Computed values

- InAl4AsSb4 (space group #160), +1.5% uniaxial strain along [11-20]: DFT (PBEsol) E_strain 1.329 meV per atom, longitudinal stress in uniaxial tension (+) or compression (−) 1.005 GPa
- Be2Ge2P3Bi (space group #5): DFT (PBEsol) isotropic shear modulus μ (Hill approximation) 52.36 GPa, polycrystalline Young's modulus (Hill) 127.8 GPa, νH 0.221, polycrystalline longitudinal elastic wave velocity vl 5.418 km/s, isotropic aggregate VS 3.243 km/s, Debye temperature from elastic wave velocities 397.6 K
- indium arsenate (space group #141): PET-OMAD-S (machine-learned potential) isotropic shear modulus μ (Hill approximation) 54.21 GPa, polycrystalline Young's modulus (Hill) 143.7 GPa, C11 207.8 GPa, C12 51.89 GPa, C13 112.5 GPa, C33 333.9 GPa
- Sr4N2HBr (space group #166): r2SCAN meta-GGA effective mass of electrons 0.79 mₑ
- M'-YTaO4 (space group P2/c), -1% biaxial strain in the (010) plane: HSE06 hybrid DFT theoretical smallest valence-to-conduction band gap at the same k-point 6.133 eV; vs experimental value: unstrained YTaO4 (C2/c): optical gap = 5.0 eV (single crystal, absorption edge from Tauc plots of polarized transmittance)
- Ca3PN3 (space group #123): PET-MAD-S 1.6 (machine-learned potential) min. optical phonon freq. at Γ (imag. as negative) -418.8 1/cm
- B2NP (space group #156), at 8 GPa: PET-OMAD-S (machine-learned potential) mean atomic volume 8.4 Å³ per atom
- HfZrGe2O8 (space group #119): r2SCAN meta-GGA D_calc 6.426 g/cc, average nearest-neighbor distance ⟨dNN⟩ 1.806 Å, length of lattice vector a 6.692 Å, cell parameter along the c axis 6.267 Å, average nearest-neighbor distance around Zr (CN = 8) 2.215 Å, average nearest-neighbor distance around Hf (CN = 8) 2.204 Å
- LiNbO3-type ZnSnO3 (space group R3c): r²SCAN+D3(BJ)-ATM theoretical smallest valence-to-conduction band gap at the same k-point 2.050 eV; vs experimental value: band gap = 3.4 eV
- ordered Ta1.5Nb2.5Pt (space group #38): HSE06 hybrid DFT ΔHf -0.28 eV per atom
- Sn3C5 (space group #215): PET-OMAD-S (machine-learned potential) isotropic aggregate VS 3.936 km/s, Debye temperature from elastic wave velocities 556.8 K
- P2Sb2S3 (space group #166): r²SCAN+D3(BJ) (remark: without LO-TO splitting) highest-frequency Γ mode without LO–TO splitting 448 1/cm
- Ti4C2GeZn (space group #187), on the lattice of Ti4C2GeSn: HSE06 hybrid DFT electronic DOS in a window of about ±0.2 eV centered on the Fermi energy 0.327 states/eV per atom
- germanium disulfide (space group #58): HSE06 hybrid DFT theoretical smallest valence-to-conduction band gap at the same k-point 1.232 eV
- chromium disilicide (space group #123): DFT (PBEsol) (remark: not the ground state) bulk elastic modulus 159 GPa; vs experimental value: CrSi2 (P6222): bulk modulus = 172 GPa (single crystal)
- Hg4CdSe2Te3 (space group Imm2), +0.5% biaxial strain in the (010) plane: r2SCAN meta-GGA min. optical phonon freq. at Γ (imag. as negative) 12.54 1/cm
- KBeSb (space group P-6m2): AM05 effective mass of electrons 0.43 mₑ
- CuAu-ordered copper indium sulfide, -1.5% biaxial strain in the (110) plane: revTPSS E_strain 2.250 meV per atom, mean biaxial stress (tension positive) -0.933 GPa
- BiAlTe3 (space group P21/m): DFT (PBEsol) min. optical phonon freq. at Γ (imag. as negative) 22.12 1/cm
- Sc3TaO (space group #221): DFT-LDA electronic DOS in a window of about ±0.2 eV centered on the Fermi energy 1.130 states/eV per atom, isotropic shear modulus μ (Hill approximation) 63.94 GPa, polycrystalline Young's modulus (Hill) 164.3 GPa, C11 191.7 GPa, C12 94.90 GPa, C44 77.05 GPa
- In5P3AsSb (space group #8), +1.5% biaxial strain in the (001) plane: r2SCAN meta-GGA E_strain 3.810 meV per atom, mean biaxial stress (tension positive) 1.435 GPa
- HgTe (space group F-43m): r2SCAN meta-GGA isotropic shear modulus μ (Hill approximation) 13.57 GPa, polycrystalline Young's modulus (Hill) 36.57 GPa, C11 50.14 GPa, C12 34.92 GPa, C44 19.97 GPa, νH 0.348; vs experimental value: shear modulus = 14.6 GPa (290 K, Hill average from single-crystal stiffnesses), Young's modulus = 39.4 GPa (290 K, Hill average from single-crystal stiffnesses), C11 = 59.7 GPa, C12 = 36.6 GPa (cubic), C44 = 20.5 GPa (zincblende, 300 K), Poisson's ratio = 0.35 (290 K, Hill average from single-crystal stiffnesses)
- Mg4SeTe3 (space group I-42m): DFT (PBEsol) (remark: without LO-TO splitting) highest-frequency Γ mode without LO–TO splitting 290 1/cm
- Cd3HgSb4As4 (space group #160), +4.5% biaxial strain in the (0001) plane: AM05 mean atomic volume 25.9 Å³ per atom
- Ga2Al3P3Bi2 (space group Imm2): r2SCAN meta-GGA directionally averaged hole effective mass (harmonic mean) 0.275 mₑ
- MgCdZn4Se2Te4 (space group #21), +2.4% shear strain between [100] and [010]: DFT (PBEsol) E_strain 1.206 meV per atom, shear stress τ 0.580 GPa
- SnCdSe2 (space group #59), on the lattice of SnZnSe2: optPBE-vdW electronic DOS in a window of about ±0.2 eV centered on the Fermi energy 0.037 states/eV per atom
- scheelite-type calcium molybdate (space group #88): GW (G₀W₀@r²SCAN) theoretical bandgap energy 5.53 eV; vs experimental value: band gap = 3.79 eV (tetragonal scheelite, powder, UV-vis diffuse reflectance)
- MgSn (space group #187), on the lattice of InSn: PBEsol+SOC electronic DOS in a window of about ±0.2 eV centered on the Fermi energy 0.501 states/eV per atom
- potassium hexafluoroiodate (space group #148): DFT (PBEsol) C13 5.25 GPa, C33 22.50 GPa, C44 5.34 GPa, νH 0.297
- L10 AuCu: AM05 electronic DOS in a window of about ±0.2 eV centered on the Fermi energy 0.273 states/eV per atom, ⟨vF⟩ 9.703 10⁵ m/s
- ScMn2Si2 (space group #139): TM theoretical bandgap energy 0.00 eV